delafossite AgInO2 (No. 166) (based on the r2SCAN crystal structure) was studied in G0W0@PBE, where its calculated Eg (direct) equals 2.42 eV. Experimentally, it has a smallest direct gap of 3.0 eV (3-layer polytype, powder, diffuse reflectance).

Within LC-ωPBE, SrSeO4 (No. 14) (based on the r2SCAN crystal structure) is found to have a calculated Eg (direct) of 11.72 eV.

Within G0W0@r2SCAN, Na3As-type Na3Sb (at the r2SCAN+rVV10 geometry) is found to have a calculated Eg (direct) of 1.49 eV. In the lab, Na3Sb (P63/mmc) shows a band gap of 1.1 eV (α).

ReCl3 (R-3m) was studied in r2SCAN+rVV10, where its calculated Eg (direct) equals 1.04 eV.

zincblende CuCl (based on the r2SCAN crystal structure) was studied in DD-RSH-CAM with spin-orbit coupling, where its calculated Eg (direct) equals 4.15 eV. When it is measured, the band gap is 3.4 eV.

cubic Y2O3 (No. 206) (based on the r2SCAN crystal structure) was studied in HISS, where its calculated Eg (direct) equals 6.46 eV. Experiment gives Y2O3 (Ia-3) a band gap of 5.7 eV.

chalcopyrite ZnSiAs2 was studied in r2SCAN0, where its calculated Eg (direct) equals 2.55 eV. As measured, it has a smallest direct gap of 2.12 eV (chalcopyrite, 300 K, A transition, pseudodirect material).

chalcopyrite CuAlSe2 (No. 122) (based on the r2SCAN crystal structure) was studied in CAM-B3LYP, where its calculated Eg (direct) equals 4.98 eV. Experiment gives it a band gap of 2.71 eV (chalcopyrite).

Within HSE06 with spin-orbit coupling, LiYF4 (I41/a) (on the r2SCAN structure) is found to have a calculated Eg (direct) of 10.33 eV. Measurements on it find a band gap of 10.3 eV (scheelite, single crystal).

CsTbCdSe3 (No. 63) was studied in r2SCANh (remark: 4f levels left out), where its calculated Eg (direct) equals 3.22 eV. Experimentally, it has a band gap of 2.67 eV (single crystal, (010) face).

B4C (No. 8) (based on the r2SCAN crystal structure) was studied in r2SCANh, where its calculated Eg (direct) equals 4.12 eV. In experiments on B4C (rhombohedral, R-3m), the band gap is 2.1 eV (298 K, listed as direct).

rhombohedral AgTaO3 (No. 161) was studied in HSEsol, where its calculated Eg (direct) equals 3.43 eV.

Li3N (P6/mmm) was studied in r2SCAN, where its calculated Eg (direct) equals 1.59 eV.

Within G0W0@PBE, wurtz-kesterite Li2ZnSnSe4 (based on the r2SCAN crystal structure) is found to have a calculated Eg (direct) of 2.86 eV. Experimentally, Li2ZnSnSe4 (Pc) has a band gap of 2.0 eV (powder, diffuse reflectance).

Within HSE06, corrected for spin-orbit coupling, half-Heusler NbFeSb is found to have a calculated Eg (direct) of 2.15 eV.

Within evGW0, 1T-PtS2 (at the r2SCAN+rVV10 geometry) is found to have a calculated Eg (direct) of 1.54 eV.